Simulation summary

Formula	Symmetry	Case	Functional	Remark	Result	experiment
Ga4O2(C3N6)(CN2)	Cc	-	r2SCAN+rVV10	-	cell volume per atom 11 Å^3/atom	-
Mn₄NiSi₅	P2₁2₁2₁	-	r2SCAN meta-GGA	-	max. atomic moment 2.20 μB; Js 0.73 T; abs(P(EF)) 63 %; energy by which FM order is favored over the best competing order 13.6 meV per magnetic atom	-
Rb₃Y₂(AsO₄)₃	Ia3̄d	-	r2SCAN meta-GGA	-	magnetic moment 0.0 μB per atom	-
Ag₂CdSiSeS₃(010)	Cm	-	r2SCAN meta-GGA	-	surface energy per unit area 0.5 J m-2	-
K₃Sr₅Nb₄V₄O₂₄	C2	-	r2SCAN meta-GGA	-	modulus of elasticity in shear 106 GPa; elastic modulus (E) 261 GPa	-
IrAsS3	P2/m	-	r2SCAN+rVV10	-	calculated band gap 0.1 eV	-
KLiMgTe₂	I4̄m2	-	r2SCAN+rVV10	-	modulus of elasticity in shear 9 GPa; elastic modulus (E) 24 GPa	-
V3C2	C2/m	no spin	r2SCAN meta-GGA	-	density 5.78 g/cc; cohesive energy per atom 6.48 eV atom⁻¹; DOS at EF 0.465 per eV per atom	-
Li₂FeP₄O₁₂	Pnna	-	HSE06 hybrid DFT	the magnetic order is undecided	max. atomic moment 3.47 μB; Js 0.00 T; energy by which FM order is favored over the best competing order 0.0 meV per magnetic atom	-
V2Mn	I4/mmm	-	r2SCAN meta-GGA	-	cell volume per atom 12 Å^3/atom	-
Sc₄BN₅	P2₁/c	-	r2SCAN meta-GGA	-	cell volume per atom 11 Å^3/atom	-
CuZn₂FeTe₄	I4̄2m	-	r2SCAN+rVV10	-	density 5.81 g/cc; energy relative to the most stable decomposition products 71 meV/atom; cohesive energy per atom 3.07 eV atom⁻¹	-
MoNi2Si2	Pbca	-	r2SCAN meta-GGA	-	density 7.53 g/cc; energy relative to the most stable decomposition products 36 meV/atom; cohesive energy per atom 5.33 eV atom⁻¹; DOS at EF 0.33 per eV per atom	-
Ga(CO₃)F	P2₁/c	-	r2SCAN+rVV10	-	calculated band gap 5.1 eV	-
Zr₂ZnN	Cmcm	-	r2SCAN meta-GGA	-	density 6.97 g/cc; energy relative to the most stable decomposition products 27 meV/atom; cohesive energy per atom 5.56 eV atom⁻¹; DOS at EF 0.48 per eV per atom	-
LiCa3IrO6	R-3c	-	r2SCAN meta-GGA	-	max. atomic moment 0.78 μB; Js 0.00 T	-
YAuF6	P21/c	-	r2SCAN meta-GGA	-	E_f -2.8 eV atom⁻¹	-
CaMoO₃	Cmcm	-	r2SCAN+U	-	E_f -2.4 eV atom⁻¹	CaMoO3 (Pnma): formation enthalpy -299.4 kcal/mol (298 K)
MnRhAl₂	I4/mmm	-	r2SCAN meta-GGA	-	modulus of elasticity in shear 70 GPa; elastic modulus (E) 181 GPa	-
Mn₂AlSn₃Si₃	Cmcm	u: 6.6, double counting: fixed, bands: pbesol, kelvin: 600	PBEsol+DMFT at 600 K with U = 6.6 eV and a fixed double counting	-	share of the density of states projected onto magnetic ions at the poorer gap edge in dynamical mean-field theory (0 if there is no gap or a wide band sets it) 0.00 %	-
FeBe₂(211)	Fd3̄m	-	r2SCAN meta-GGA	-	surface energy per unit area 3.0 J m-2	-
BeB₂O₄	R3̄	-	r2SCAN meta-GGA	-	calculated lowest direct bandgap 8.28 eV	-
Zn₃ZrO₅	Pc	-	r2SCAN meta-GGA	-	calculated lowest direct bandgap 1.53 eV	-
LiTiSCl₃	P2/m	-	rev-vdW-DF2	-	E_f -1.7 eV atom⁻¹	-
Mn₃Ni₂₄Ge₅	Pm3̄m	-	r2SCAN meta-GGA	-	modulus of elasticity in shear 93 GPa; elastic modulus (E) 242 GPa	-
Nb2SiC	P63/mmc	-	r2SCAN meta-GGA	-	magnetic moment 0.0 μB per atom	-
VOF	P2₁/c	-	r2SCAN+U	-	cell volume per atom 11 Å^3/atom	-
Mn₃Si	Pm3̄n	-	DFT (PBEsol)	the magnetic order is undecided	magnetic moment 0.0 μB per atom	-
BaZnSi₃	Pnma	-	r2SCAN+rVV10	-	density 4.44 g/cc; energy relative to the most stable decomposition products 26 meV/atom; cohesive energy per atom 3.98 eV atom⁻¹; DOS at EF 0.18 per eV per atom	-
BaGa2MoS6	P-1	-	r2SCAN meta-GGA	-	E_f -1.2 eV atom⁻¹	-
GeI₂	Fd3̄m	-	r2SCAN meta-GGA	-	cell volume per atom 37 Å^3/atom	GeI2 (P-6m2): volume 32.94 Å³/atom (diffraction)
YRu₂O₆	Pbcn	-	r2SCAN meta-GGA	-	magnetic moment 0.0 μB per atom	-